| compound | symmetry | case | theory | remark | result | experiment |
|---|---|---|---|---|---|---|
| InP | - | - | GW (G₀W₀@PBE) | - | calculated band gap 1.20 eV | band gap 1.34 eV (zincblende, 300 K, direct) |
| PdS | P4₂/mmc | - | SCAN | - | V/N 18.6 Å³ per atom | PdS (P42/m): volume 17.08 Å³/atom (diffraction) |
| ordered Hf₀.₂₅Ti₀.₇₅NiSn | P4̄3m | - | SCAN | doubtful: it includes the strain energy of another functional's geometry | formation energy referenced to the F4̄3m phases of HfNiSn and TiNiSn 7.220 meV/atom | - |
| D022 VAl3 | I4/mmm | - | PET-OMat-S (machine-learned potential) | - | formation energy from the elements -0.28 eV per atom | formation enthalpy -111 kJ/mol, or -0.288 eV per atom (at 298 K, by calorimetry) |
| β-brass (CuZn) | - | - | DFT-LDA | - | near-Fermi-level density of states (DOS, window half-width ≈ 0.2 eV) 0.243 states/eV per atom; average Fermi velocity 13.00 10⁵ m/s | - |
| PtRh | P3̄m1 | - | GGA-PBEsol | - | ρ_0λ within the basal plane 4.353 10⁻¹⁶ Ω m²; ρ × λ parallel to the c axis 5.581 10⁻¹⁶ Ω m² | - |
| perovskite KMgF₃ | - | - | GGA-PBEsol | - | V/N 12.7 Å³ per atom | volume 12.70 Å³/atom (diffraction) |
| xenotime-type LuPO₄ | - | - | PET-OMAD-S (machine-learned potential) | - | bulk modulus B 116 GPa | bulk modulus 169.3 GPa (Hill average of elastic constants measured by Brillouin scattering) |
| half-Heusler ScNiBi | - | - | GGA-PBEsol | - | bulk modulus B 101 GPa | - |
| 2H-CuInO₂ | - | - | PET-OMAD-S (machine-learned potential) | without LO-TO splitting | ω_max(Γ) 705 cm-1 | CuInO2 (3-layer polytype, R-3m): highest zone-centre phonon 678 cm⁻¹ (powder, Raman) |
| WMoIrCu | Pmm2 | - | PET-OMat-S (machine-learned potential) | - | Hill shear modulus 96.88 GPa; aggregate Young's modulus Y (VRH) 258.2 GPa; Poisson's ratio (Hill) 0.333; aggregate compressional wave velocity V_P 5.030 km s⁻¹; polycrystalline shear wave velocity 2.519 km s⁻¹; Debye temperature from elastic constants 344.5 K | - |
| OsO2 | P42/mnm | +3% biaxial strain in the (001) plane | r²SCAN | - | near-Fermi-level density of states (DOS, window half-width ≈ 0.2 eV) 0.513 states/eV per atom; direction-averaged Drude plasma frequency 3.275 eV; in-plane Drude plasma frequency 3.320 eV; intraband plasma energy for polarisation parallel to the c axis 3.185 eV; orientation-averaged ρλ product 16.05 10⁻¹⁶ Ω m²; ρ_0λ within the basal plane 15.63 10⁻¹⁶ Ω m² | - |
| hexagonal diamond Si | P6₃/mmc | biaxially strained by -1.5% in the (101̄0) plane | GGA-PBEsol | - | calculated band gap 0.00 eV | unstrained Si (4-layer polytype, P63/mmc): band gap 1.2 eV (optical transmission) |
| CaAlSiH | P3m1 | - | HSE | - | calculated E_g^dir 1.716 eV | - |
| MoAu₃ | Fm3̄m | - | GGA-PBEsol | not the ground state; doubtful | mean NN distance 2.784 Å; average distance from Mo to its 8 nearest neighbors 2.784 Å | - |
| Li₂Se | Fm3̄m | in the Li₂S lattice | GW (G₀W₀@PBE) | - | calculated E_g^dir 5.837 eV | - |